Calculations on Cd3PbS3Se (P3m1) with GGA-PBEsol yield an atomic volume of 27.6 Å³/atom.

With GGA-PBE, we obtain for CoNi3Si4 (Pm) an atomic volume of 12.1 Å³/atom.

With r²SCAN, we obtain for rutile niobium dioxide (under 9 GPa pressure) an atomic volume of 11.4 Å³/atom. Measurements on NbO2 (I41/a) at ambient pressure find a volume of 11.59 Å³/atom (diffraction).

Calculations on hcp rhenium with GGA-PBE yield an atomic volume of 14.9 Å³/atom. When it is measured, the volume is 14.71 Å³/atom (diffraction).

With EAM (force field), we obtain for AlCu (P-6m2) (+1% uniaxial strain along [1-100]) an atomic volume of 12.9 Å³/atom. Experiment gives unstrained AlCu (C2/m) a volume of 14.03 Å³/atom (diffraction).

Calculations on Ti2InC MAX phase (under 12 GPa pressure) with CHGNet 0.3.0 (machine-learned potential) yield an atomic volume of 14.1 Å³/atom.

Calculations on Cu2PbO2 (C2/c) with LDA yield an atomic volume of 14.0 Å³/atom. In experiments on Cu2PbO2 (C2/c), the volume is 15.08 Å³/atom (diffraction).

With revPBE, we obtain for ReIrCu2As6 (R-3) (under 4 GPa pressure) an atomic volume of 17.5 Å³/atom.

With SevenNet-l3i5+D3(BJ) (machine-learned potential), we obtain for ordered In0.5Ga1.5O3 (R3) an atomic volume of 10.6 Å³/atom.

Calculations on ordered Cd0.5Zn0.5S (P3m1) with GGA-PBEsol yield an atomic volume of 21.9 Å³/atom.

With revPBE, we obtain for Pb5SSe2Te2 (Imm2) an atomic volume of 32.7 Å³/atom.

With PET-OMat-S (machine-learned potential), we obtain for MnS2 (manganese disulfide) (Pnma) (remark: doubtful: it relaxed to a cell whose proportions differ from the given one's by over 8%) an atomic volume of 17.4 Å³/atom. Experimentally, MnS2 (Pa-3) has a volume of 18.76 Å³/atom (diffraction).

Calculations on Hf2SnO6 (Immm) with r²SCAN yield an atomic volume of 10.7 Å³/atom.

Calculations on SnSiGeO6 (P2) with MACE-MPA-0 (machine-learned potential) yield an atomic volume of 17.6 Å³/atom.

With PET-OMat-S+D3(BJ) (machine-learned potential), we obtain for Sn7ZnO8 (Pmm2) an atomic volume of 17.2 Å³/atom.

With PBE+U, we obtain for FeO (iron(II) oxide) (P4_2/mmc) (remark: not the ground state; doubtful) an atomic volume of 12.6 Å³/atom. When FeO (R-3m) is measured, the volume is 10.05 Å³/atom (10 K, diffraction).